With PBEsol, we obtain for a 2D sheet of BiInSb2Te6 a unit cell dimension a of 4.271 Å, a lattice constant b of 7.364 Å, a mean distance to the closest neighbouring atom of 2.983 Å and a distance between the outermost atomic planes of 7.346 Å.

Calculations on GeSi3 (Pmm2) (at 4 GPa) with PBEsol yield a unit cell dimension a of 3.838 Å, a lattice constant b of 11.51 Å, a length of lattice vector c of 5.410 Å, a mass per unit volume of 3.269 g/cc, a mean distance to the closest neighbouring atom of 2.334 Å and a shortest bond length from Si to its first coordination sphere of 2.320 Å.

With LDA, we obtain for trigonal GaAlNP (P3m1) (-1% biaxial strain in the (0001) plane) a unit cell dimension a of 3.420 Å, a length of lattice vector c of 11.40 Å, a mass per unit volume of 4.075 g/cc, a mean distance to the closest neighbouring atom of 2.041 Å, a shortest bond length from Ga to its first coordination sphere of 1.962 Å and a longest center-to-vertex distance in the Ga coordination polyhedron of 2.308 Å.

With PBEsol, we obtain for monoclinic GeSi2N4 (Pm) (-3% biaxial strain in the (100) plane) a unit cell dimension a of 7.844 Å, a lattice constant b of 2.880 Å, a length of lattice vector c of 7.537 Å, a mass per unit volume of 4.101 g/cc, a mean distance to the closest neighbouring atom of 1.736 Å and a shortest bond length from N to its first coordination sphere of 1.706 Å.

With PBEsol, we obtain for hexagonal WSiC2 (P63mc) (-2% biaxial strain in the (11-20) plane) a unit cell dimension a of 3.049 Å, a length of lattice vector c of 11.00 Å, a mass per unit volume of 8.698 g/cc, a mean distance to the closest neighbouring atom of 1.907 Å, a shortest bond length from Si to its first coordination sphere of 1.849 Å and a longest center-to-vertex distance in the Si coordination polyhedron of 1.911 Å.

With r2SCAN+rVV10, we obtain for rhombohedral Sn3Si4C3Ge4 (R3m) a unit cell dimension a of 3.294 Å, a length of lattice vector c of 81.64 Å, a mass per unit volume of 5.163 g/cc, a mean distance to the closest neighbouring atom of 2.208 Å, a shortest bond length from Ge to its first coordination sphere of 2.323 Å and a longest center-to-vertex distance in the Ge coordination polyhedron of 2.700 Å.

With PBE, we obtain for trigonal InGa5P5As (P3m1) a unit cell dimension a of 3.974 Å, a length of lattice vector c of 19.51 Å, a mass per unit volume of 4.315 g/cc, a mean distance to the closest neighbouring atom of 2.404 Å, a shortest bond length from Ga to its first coordination sphere of 2.369 Å and a longest center-to-vertex distance in the Ga coordination polyhedron of 2.480 Å.

As measured, LaRh3 (R-3m) at ambient pressure has a = 5.326, c = 26.46 Å (diffraction). With PBEsol, we obtain for rhombohedral LaRh3 (R-3m) (at 3 GPa) a unit cell dimension a of 5.244 Å, a length of lattice vector c of 26.15 Å, a mass per unit volume of 10.74 g/cc, a mean distance to the closest neighbouring atom of 2.713 Å, a shortest bond length from La to its first coordination sphere of 3.028 Å and a longest center-to-vertex distance in the La coordination polyhedron of 3.638 Å.

In the lab, Ba2CoSe2O6Cl2 (Pnnm) shows a = 6.763, b = 12.645, c = 5.387 Å (293 K, diffraction, on the paper's own axes). Calculations on Ba2CoSe2O6Cl2 (Pnnm) (-1% uniaxial strain along [010]) with PBEsol yield a unit cell dimension a of 6.799 Å, a lattice constant b of 12.38 Å, a length of lattice vector c of 5.354 Å, a mass per unit volume of 4.854 g/cc, a mean distance to the closest neighbouring atom of 2.016 Å and a shortest bond length from Co to its first coordination sphere of 2.034 Å.

Calculations on monoclinic ordered Ni2Ge0.5Si0.5 (C2/m) (at 6 GPa) with PBEsol yield a unit cell dimension a of 6.663 Å, a lattice constant b of 3.586 Å, a length of lattice vector c of 6.698 Å, a mass per unit volume of 7.627 g/cc, a mean distance to the closest neighbouring atom of 2.255 Å and an average distance from the Ni site to its 10 nearest neighbors of 2.496 Å.

With r²SCAN, we obtain for GeSb2Se2Te2 (I-4m2) (at 1 GPa) a unit cell dimension a of 5.896 Å, a length of lattice vector c of 11.24 Å, a mass per unit volume of 6.196 g/cc, a mean distance to the closest neighbouring atom of 2.862 Å, a shortest bond length from Se to its first coordination sphere of 2.776 Å and a longest center-to-vertex distance in the Se coordination polyhedron of 2.948 Å.

Calculations on orthorhombic Ni3Ag3Sn2 (Pmm2) (-1% biaxial strain in the (010) plane) with PBEsol yield a unit cell dimension a of 4.389 Å, a lattice constant b of 5.749 Å, a length of lattice vector c of 4.800 Å, a mass per unit volume of 10.11 g/cc, a mean distance to the closest neighbouring atom of 2.703 Å and a shortest bond length from Ni to its first coordination sphere of 2.669 Å.